DFT results

formula & space group & case & method & theoretical band gap [eV] & experiment \\
\hline
boron nitride & F$\bar{4}$3m, #216 & under uniaxial strain of -2.4% in the [110] direction & GW (G0W0 from PBE) & 5.89 & unstrained BN (cubic, F-43m): band gap 6.17 eV (single crystal, indirect, derived from free exciton emission, cathodoluminescence) \\
zirconium palladium sulfide (ZrPdS$_{4}$) & P2/m, #10 & +2.4% biaxial strain parallel to (100) & vdW-DF & 0.28 & - \\
zirconium tantalum aluminum carbide (ZrTa$_{8}$AlC$_{6}$) & P$\bar{6}$m2, #187 & - & GGA-PBE & 0.00 & - \\
indium gallium arsenide (In$_{2}$Ga$_{3}$As$_{5}$) & R3m, #160 & - & HSE06+D3(BJ) & 0.59 & Ga0.6In0.4As (alloy, F-43m): band gap 0.9 eV (polycrystal, direct, n-type, extrapolated to 0 K, optical absorption) \\
CsVBr3 & P63/mmc & no spin & PBE0 & 0.00 & - \\
Ba2LaAsO6 & Fm-3m & - & HSE & 5.55 & - \\
calcium gallium oxide (CaGa$_{4}$O$_{7}$) & C2/c, #15 & under uniaxial strain of -2% in the [001] direction & HSE06@PBE & 4.10 & - \\
Al$_{5}$P$_{4}$As & Imm2, #44 & - & HSE06@PBE & 2.20 & - \\
Pb2ScNbO6 & Amm2 & - & GGA-PBEsol & 2.65 & Pb2ScNbO6 (alloy, Pm-3m): band gap 3.2 eV (optical absorption edge) \\
TlBPAs & R3m, #160 & - & HSEsol+SOC & 0.00 & - \\
Y2ScGaN4 & R-3m & on the lattice of Y2ScInN4 & GGA-PBEsol & 0.61 & - \\
murashkoite (iron(III) phosphide) & - & - & vdW-DF-C09 & 0.00 & - \\
platinum tin tantalum selenide (PtSnTa$_{2}$Se$_{8}$) & P3m1, #156 & - & r²SCAN & 0.00 & - \\
tin silicide (SnSi$_{3}$) & P$\bar{4}$m2, #115 & - & GW (G0W0 from PBE) & 0.60 & - \\
indium gallium aluminum arsenide (InGaAlAs$_{3}$) & Pmm2, #25 & - & GGA-PBEsol & 0.46 & - \\
hafnium titanium oxide (Hf$_{3}$TiO$_{8}$) & Immm, #71 & under uniaxial strain of -3% in the [100] direction & revPBE & 2.69 & - \\
NaNO3 & R32 & +4.5% shear strain between [1-100] and [0001] & GW (G0W0 from PBE) & 7.22 & - \\
Be3InPBi2 & P-6m2 & - & revPBE & 0.00 & - \\
Ge2PdNiSi4 & Pm & on the lattice of Pt2PdNiSi4 & GGA-PBE & 0.00 & - \\
NaLiClI & P4/mmm, #123 & - & WC & 4.21 & - \\
SnGeTe$_{4}$ & Cmc2$_{1}$, #36 & -0.75% biaxial strain parallel to (010) & DFT-LDA & 0.00 & - \\
BaCaHf2O6 & P4/mmm & - & HSE06@PBE & 5.40 & - \\
MgHg$_{3}$Ge$_{2}$Se$_{8}$ & C2, #5 & +0.8% biaxial strain parallel to (001) & PBEsol+D3(BJ) & 0.40 & - \\
hafnium molybdenum nitride (HfMoN$_{2}$) & P$\bar{6}$m2, #187 & +0.5% biaxial strain parallel to (11$\bar{2}$0) & RPBE & 0.00 & - \\
platinic oxide & P6$_{3}$mc, #186 & under uniaxial strain of -3% in the [1$\bar{1}$00] direction & HSE06@PBE & 2.86 & PtO2 (P-3m1): band gap 1.8 eV (nanostructure, quoted from Jin et al.) \\
TaSi2 & I4/mmm & - & r2SCAN+rVV10 & 0.00 & TaSi2 (P6222): band gap 0 eV (a metal, no gap) \\
In3ScAl2N6 & P31m & - & RPBE & 1.44 & - \\
TiSn$_{3}$S$_{4}$Se$_{4}$ & P3m1, #156 & under uniaxial strain of +2% in the [0001] direction & PBE+D3(BJ) & 0.16 & - \\
silver mercury germanide (Ag$_{2}$HgGe) & F$\bar{4}$3m, #216 & in the Ag$_{2}$HgSn lattice & PBE+D3(BJ) & 0.00 & - \\
Cs2AgBiIBr5 & I4mm & at 4 GPa & HSE06@PBE & 1.59 & - \\
Hf$_{2}$Si$_{2}$PI & P4mm, #99 & - & DFT-LDA & 0.00 & - \\
Pb$_{2}$P$_{2}$S$_{7}$ & C2, #5 & under uniaxial strain of -0.5% in the [001] direction & HSE06@PBE & 2.40 & - \\